Simulation summary

With DFT-r2SCAN, we obtain for Ge2SiN4 (I-42d) a calculated minimum direct band gap of 3.225 eV.
Calculations on CuLa₂Ni (Fm3̄m) with DFT-r2SCAN yield a ΔE_f of -0.2 eV atom⁻¹.
With DFT-PBEsol, we obtain for CuMnO₅P (P1̄) an average volume per atom of 11 Å3/atom.
With r2SCAN+D4, we obtain for ordered LaCuAl₀.₅In₀.₅Ga₂ (Pmm2) ((100) in-plane biaxial strain of +1.5%, no out-of-plane cell relaxation) a DOS within ~0.2 eV of E_F of 0.275 states/eV per atom.
With mBEEF, we obtain for AgAlMgSe₃ (Cm) a harmonic average of the effective mass of holes over crystal directions of 1.032 mₑ.
Calculations on MgVO3 (Cmcm) with AM05 yield a largest on-site spin moment of 0.998 μ_B.
Calculations on F₆InTl (R3̄) with DFT-HSE06 (remark: doubtful: it includes the strain energy of another functional's geometry) yield a ΔE_f of -2.2 eV atom⁻¹.
With AM05, we obtain for FeMn₂Ni (P2/m) (lattice parameters set to FePd₂Ni values) a net spin moment of 2.3 μB/atom.
Calculations on 1T-SiTe₂ (P3̄m1) (uniaxially strained by +3% along [112̄0], zero transverse strain) with DFT (LDA) yield a DOS within ~0.2 eV of E_F of 0.503 states/eV per atom and an avg. Fermi velocity v_F of 4.677 10⁵ m/s.
With DFT-PBEsol, we obtain for CaCl₆Li₂Pb (R3) (under uniaxial strain of +3% in the [0001] direction) an average volume per atom of 24 Å3/atom.
With DFT-r2SCAN, we obtain for AlHgSSb (R3m) (remark: doubtful) a cell length c of 20.72 Å.
Calculations on Pt3Pd4Sn (C2/m) with DFT-r2SCAN yield an average volume per atom of 16 Å3/atom.
With GLLB-SC, we obtain for MgP₂Pb (I4̄2d) (under uniaxial strain of +0.8% in the [001] direction) an electron effective mass m* of 0.12 mₑ.
With DFT-r2SCAN, we obtain for In4GaP2As3 (Cm) a calculated minimum direct band gap of 0.422 eV.
Calculations on Ge₂MoV₂ (P4/mbm) ((110) in-plane biaxial strain of -1%) with DFT-PBEsol yield a DOS within ~0.2 eV of E_F of 0.940 states/eV per atom, a total energy per atom referenced to zero strain of 2.810 meV per atom and a mean in-plane normal stress in the tension-positive convention of -3.022 GPa.
With MACE-MPA-0 (machine-learned potential), we obtain for Hf₃Ni₂Pd (P4/mmm) a bulk modulus B of 139 GPa.
With TM, we obtain for Fe₂Si₂U (I4/mmm) a DOS within ~0.2 eV of E_F of 0.765 states/eV per atom, a spin polarisation near the Fermi level of 33.03 % and a largest on-site spin moment of 1.601 μ_B.
Calculations on ZnAl2B6 (P63/mmc) with TM yield a DOS within ~0.4 eV of E_F of 0.116 states/eV per atom and an E − E(P6/mmm order, 50% unlike pairs) of 5.226 meV per atom.
Calculations on OTi (P6̄2m) ((0001) in-plane biaxial strain of +1.5%) with r2SCAN+rVV10 yield a DOS within ~0.2 eV of E_F of 0.117 states/eV per atom.
Calculations on Ta9Cu (Cmmm) with DFT-PBEsol yield an average volume per atom of 17 Å3/atom.
With rVV10, we obtain for PbZnTe2 (R3m) (+2% biaxial strain in the (0001) plane) a lowest zone-centre optic mode frequency (negative when imaginary) of 22.12 cm⁻¹.
Calculations on C₄SnTa₃ (Pm) with LAK yield a DOS within ~0.2 eV of E_F of 0.397 states/eV per atom.
Calculations on Ru₈W (I4/mmm) with PET-OMat-S (machine-learned potential) yield a lowest zone-centre optic mode frequency (negative when imaginary) of 115.2 cm⁻¹.
With DFT (LDA), we obtain for IrMoO₆Ru (P3̄m1) (0% unlike-species pairs, P3̄m1 ordering) (remark: doubtful: it includes the strain energy of another functional's geometry) a relative energy E_rel (reference: P3m1 ordering) of -0.081 meV per atom.
With PET-OMat-S (machine-learned potential), we obtain for Al₄As₄BSb (I4̄m2) a c44 of 45.34 GPa, an isotropic Poisson ratio (VRH) of 0.270, an empirically predicted hardness H_V of 5.702 GPa, a longitudinal sound velocity v_l (polycrystalline) of 5.508 km s⁻¹, an aggregate shear-wave velocity V_S of 3.092 km s⁻¹ and an elastic-constant Debye temperature T_D of 361.8 K.
Calculations on In5As3S3 (Pmm2) (+2.4% biaxial strain in the (010) plane) with PET-MAD-S 1.6 (machine-learned potential) yield a total energy per atom referenced to zero strain of 7.712 meV per atom and a mean in-plane normal stress in the tension-positive convention of 1.776 GPa.
Experimentally, TeZr (P-6m2) has a volume of 23.63 Å³/atom (diffraction). Calculations on WC-type TeZr with PET-OMAD-S (machine-learned potential) yield an average volume per atom of 23 Å3/atom.
With DFT (LDA), we obtain for Rb₂SnTe₄Zn (I4̄2m) (under uniaxial strain of -0.5% in the [001] direction) a harmonic average of the effective mass of holes over crystal directions of 0.678 mₑ.
Calculations on LiY2OsO6 (P21/c) with DFT-PBEsol yield a ΔE_f of -2.6 eV atom⁻¹.
As measured, TeZn (F-43m) at ambient pressure has a volume of 28.22 Å³/atom (diffraction). Calculations on TeZn (P6₄22) (at 4 GPa) with DFT-r2SCAN yield an average volume per atom of 24 Å3/atom.
Calculations on Ba₃O₉Ti₂Zr (Cmmm) (at 6 GPa) with DFT-r2SCAN (remark: doubtful) yield a harmonic average of the effective mass of holes over crystal directions of 1.389 mₑ.
With HSE06+D3, we obtain for C₂H₂Cl₄ (P2₁/c) (remark: doubtful) a harmonic average of the effective mass of holes over crystal directions of 4.160 mₑ.